First-principles data

With r2SCAN meta-GGA, we obtain for orthorhombic titanium cobalt silicide (Ti3Co2Si3) [Cmcm] (+2.4% uniaxial strain along [010], other dimensions held) a density of states within about 0.4 eV of the Fermi energy of 0.748 states/eV per atom, a strain energy per atom of 6.221 meV atom⁻¹ and a uniaxial normal stress (compression negative) of 6.492 GPa.
With OFR2, we obtain for MoMn3Pd12 [P4/mmm] (at 6 GPa) a net magnetic moment μ of 0.86 Bohr magnetons per atom.
With HSE06 hybrid DFT, we obtain for tetragonal Ba-Pt-Pb compound BaPtPb3 [I4mm] (remark: without LO-TO splitting) a maximum zone-center phonon frequency (no LO-TO splitting) of 130 cm^-1.
With SevenNet-l3i5 (machine-learned potential), we obtain for hexagonal Gd-Cd-Ga compound GdCdGa [P63/mmc] (remark: without LO-TO splitting) a maximum zone-center phonon frequency (no LO-TO splitting) of 175 cm^-1.
In experiments on BaF2 (Fm-3m) at ambient pressure, the volume is 19.86 Å³/atom (diffraction). With DFT (PBEsol), we obtain for BaF2 [P63/mmc] (at 8 GPa) a volume per atom of 14.8 Å^3/atom.
With HSE06 hybrid DFT, we obtain for NbNiPt [Pma2] (on the lattice of NbCuNi) a calculated energy band gap of 0.00 eV.
Calculations on tetragonal Mo-Cr compound Mo8Cr [I4/mmm] (+2% biaxial strain in the (001) plane) with r2SCAN meta-GGA (remark: doubtful) yield a strain energy per atom of 20.32 meV atom⁻¹.
Calculations on rhombohedral lithium calcium silver chloride (LiCa2AgCl6) [R3] (at 2 GPa) with HSE06 hybrid DFT yield a calculated energy band gap of 5.38 eV.